First-principles data

When ZnO in F-43m (-1.2% biaxial strain in the (001) plane) is calculated with Tersoff (force field), the atomic volume is 11.7 A^3/atom. Measurements on unstrained ZnO (P63mc) find a volume of 11.80 Å³/atom (diffraction).
When zinc-blende GaP in F-43m is calculated with PET-OMat-S (machine-learned potential), the atomic volume is 20.9 A^3/atom. When it is measured, the volume is 20.24 Å³/atom (diffraction).